Simulation summary

| Formula | Symmetry | System | Theory | Remark | E$_{f}$ [eV atom⁻¹] | lab value |
|---|---|---|---|---|---|---|
| cubic EuF$_{2}$ (europium(II) fluoride) | Fm-3m | - | hybrid DFT (HSE06) | - | -3.97 | formation enthalpy = -1188 kJ/mol (298 K, Knudsen effusion with gas dissociation energy) |
| Ti$_{2}$GeC MAX phase | P6$_{3}$/mmc | - | vdW-DF3-opt2 | - | -0.88 | - |
| alpha-cesium antimony chloride | P321 | - | DFT (r2SCAN) | - | -1.64 | - |
| strontianite (strontium carbonate) | - | - | vdW-DF-cx | - | -2.40 | formation enthalpy = -1220.1 kJ/mol (298 K) |
| zinc aluminate spinel | - | - | revPBE+D3 | - | -2.57 | formation enthalpy = -493.6 kcal/mol (gahnite, 298 K) |
| perovskite gadolinium scandate | - | - | DFT (LDA) | - | -3.88 | - |
| orthorhombic Rb$_{2}$AgVS$_{4}$ | Fddd | - | MS2 | - | -1.02 | - |
| hexagonal lanthanum oxysulfide | P-3m1 | - | RPBE | - | -3.03 | formation enthalpy = -1724 kJ/mol (powder, average of compiled experimental values) |
| CrB-type YSi | Cmcm | - | PET-MAD (a learned potential that was trained on r²SCAN), at its own relaxed structure and not DFT's | - | -0.92 | formation enthalpy = -135 kJ/mol, or -0.698 eV/atom (298 K) |
| tetragonal CoF$_{2}$ (cobalt(II) fluoride) | P4$_{2}$/mnm | structure optimized with r2SCAN+U | RPA | from ferromagnetic hcp Co and F₂ molecules | -2.20 | formation enthalpy = -692 kJ/mol (single crystal, 298 K) |
| K2SiO3 | P21/c | - | HSE06+D3 | - | -2.51 | K2SiO3 (phase not stated): formation enthalpy = -372.5 kcal/mol (298 K) |
| ferroelectric tin thiohypodiphosphate | - | - | DFT (PBEsol) | - | -0.38 | - |
| full-Heusler Ni$_{2}$ZrSn | - | - | rVV10 | - | -0.46 | - |
| 1T-platinum disulfide | P-3m1 | - | SCAN | - | -0.53 | formation enthalpy = -110 kJ/mol (298 K, thermochemical tables) |
| skutterudite cobalt triphosphide | - | - | vdW-DF3-opt2 | - | -0.56 | formation enthalpy = -204.6 kJ/mol, or -0.5301 eV/atom (298 K) |
| monoclinic strontium aluminate | - | - | hybrid DFT (HSE06) | - | -3.17 | formation enthalpy = -2325 kJ/mol (298 K, Barin's thermochemical tables) |
| tetragonal EuPd$_{2}$Si$_{2}$ | I4/mmm | - | DFT (LDA) | - | -0.93 | - |
| monoclinic Rb$_{4}$Ge(P$_{2}$S$_{6}$)$_{2}$ | C2/c | - | vdW-DF3-opt2 | - | -0.71 | - |
| 3R-ZrCl2 | R3m | - | r²SCAN+D4 | - | -2.02 | ZrCl2 (phase not stated): formation enthalpy = -120 kcal/mol (single crystal, 298.15 K) |
| hexagonal YGa$_{2}$ | P6/mmm | - | DFT (PBEsol) | - | -0.72 | formation enthalpy = -204.3 kJ/mol, or -0.7058 eV/atom (powder, high-temperature direct synthesis calorimetry) |
| α-phosphorus sesquisulfide | - | - | PET-MAD (a learned potential that was trained on r²SCAN), at its own relaxed structure and not DFT's | - | -0.16 | formation enthalpy = -154.81 kJ/mol |
| orthorhombic MoBr$_{3}$ (molybdenum tribromide) | Pmmn | - | DFT (PBEsol) | - | -0.55 | MoBr3 (phase not stated): formation enthalpy = -283.7 kJ/mol (298.15 K, equilibrium measurements) |
| KTP-type rubidium titanyl phosphate | - | - | B3LYP | - | -2.83 | - |
| Ba2BiInS5 | Cmc21 | - | DFT (PBE) | - | -1.27 | - |
| tetragonal BaCuSeF | P4/nmm | - | r²SCANh | - | -2.32 | - |
| clinopyroxene LiCrGe$_{2}$O$_{6}$ | P2$_{1}$/c | - | PBE+D3 | - | -1.84 | - |
| SrGeO3 | Pm-3m | - | PBE+D3 | - | -2.30 | - |
| monoclinic CuHg(SeO$_{3}$)$_{2}$ | P2$_{1}$/c | - | PBE0 | - | -0.70 | - |
| Na2Ti2Sb2O | I4/mmm | - | optB86b-vdW | - | -1.15 | - |
| andradite garnet Ca$_{3}$Fe$_{2}$Si$_{3}$O$_{12}$ | - | - | revPBE | - | -2.39 | formation enthalpy = -5771 kJ/mol (andradite, 298 K) |
| trigonal Ba$_{3}$Bi$_{2}$TeO$_{9}$ | P-3c1 | - | DFT (LDA) | - | -2.23 | - |
| Ba3P3O10Cl | Pca21 | - | DFT (PBEsol) | - | -2.79 | - |